Calculated properties

crystal	space group	system	measured	theory	remark	result
beta-Ga2O3	C2/m	-1% biaxial strain in the (001) plane	unstrained Ga2O3 (C2/m): volume = 10.44 Å³/atom (273 K, diffraction)	PBEsol	-	volume 10.4 Å³ per atom
Cu2O5S2Sc2Sr3	No. 139	-	-	MACE-MPA-0+D3(BJ) (machine-learned potential)	-	formation energy -2.60 eV per atom
hafnium niobium tungsten phosphide (HfNb2WP4)	No. 25	-	-	PET-OMat-S (machine-learned potential)	-	bulk modulus 180 GPa
scandium indium gold oxide (Sc2InAuO6)	No. 2	-	-	LDA	doubtful: it includes the strain energy of another functional's geometry	energy of mixing from Sc3AuO6 and In3AuO6 in the P-1 structure 3.385 meV/atom
Mo-Rh-Pt compound Mo3Rh2Pt	No. 123	-	-	r2SCAN+SOC	-	density of states within about 0.2 eV of the Fermi level 0.558 states/eV per atom
Sc-Ru-Au compound Sc3Ru2Au	No. 65	-	-	PET-OMat-S (machine-learned potential)	-	bulk modulus 128 GPa
silver magnesium gallium oxide (AgMg2GaO4)	No. 121	under +1.12% shear between [001] and [100]	-	DD-PBE0	-	calculated band gap 3.35 eV
tantalum vanadium carbide (TaV3C4)	No. 221	-	-	RPA@r2SCAN	-	energy of mixing from TaC and VC in the Fm-3m structure 25.17 meV/atom
molybdenum carbide (MoC)	No. 63	-	-	optB88-vdW	-	density of states within about 0.2 eV of the Fermi level 0.519 states/eV per atom; mean Fermi velocity 5.587 10⁵ m/s
HgNa2S3SiTe	No. 8	-	-	HSE06	-	calculated band gap 1.69 eV
indium gallium aluminum phosphide (In2GaAl2P5)	No. 119	-	-	PBEsol	-	elastic constant C13 59.77 GPa; elastic constant C33 112.8 GPa; elastic constant C44 52.61 GPa; Poisson's ratio (Hill average) 0.278; Vickers hardness (empirical estimate) 6.113 GPa; longitudinal speed of sound in a polycrystal 5.893 km/s
Zr-Rh-Ni compound Zr3RhNi2	No. 123	-	-	HSE06	-	volume 16.7 Å³ per atom
Pb4Mg2S3Se3	C2/m	on the lattice of Pb4Cd2S3Se3	-	r²SCAN	without LO-TO splitting	highest zone-center phonon 227 cm⁻¹
KLi2PS4	No. 121	same cell size and shape as KLi2AsS4	-	SevenNet-0 (machine-learned potential)	without LO-TO splitting	highest zone-center phonon 441 cm⁻¹
O6Ru2Si	No. 162	-	-	PBEsol	doubtful	volume 9.1 Å³ per atom
zinc blende CdSe	No. 216	-	band gap = 1.7 eV (zincblende, 300 K)	LDA	-	calculated band gap 0.27 eV
scandium bismuth silver selenide (Sc3Bi2AgSe8)	No. 160	-	-	MACE-MPA-0 (machine-learned potential)	-	elastic constant C44 6.17 GPa; Poisson's ratio (Hill average) 0.408; longitudinal speed of sound in a polycrystal 3.160 km/s; transverse speed of sound in a polycrystal 1.248 km/s; elastic Debye temperature 138.3 K
Re-Pt compound RePt2	No. 63	-	-	r²SCAN	-	volume 14.9 Å³ per atom
Co4Sb4Se3Te	No. 146	-	-	MS2	-	hole mass (harmonic mean over directions) 0.316 m_e
MoV2TaC4	R3m	-	-	r2SCAN+SOC	-	density of states within about 0.2 eV of the Fermi level 0.412 states/eV per atom
Hf3SSe4Te	P3m1	-1% uniaxial strain along [11-20]	-	rVV10	-	lowest optical phonon at the zone centre (negative if imaginary) 17.79 cm⁻¹
Sc-Zn-Al compound Sc3ZnAl2	No. 123	biaxially strained by -3% in the (110) plane	-	HSEsol	-	calculated band gap 0.00 eV
titanium vanadium carbide (TiVC)	No. 129	-	-	MACE-MPA-0 (machine-learned potential)	-	shear modulus (Hill average) 139.8 GPa; Young's modulus (Hill average) 350.8 GPa; elastic constant C11 438.9 GPa; elastic constant C12 184.8 GPa; elastic constant C13 130.5 GPa; elastic constant C33 386.5 GPa
Nb2Pd3	Immm	+1.5% uniaxial strain along [010]	-	MACE-MPA-0 (machine-learned potential)	-	volume 16.2 Å³ per atom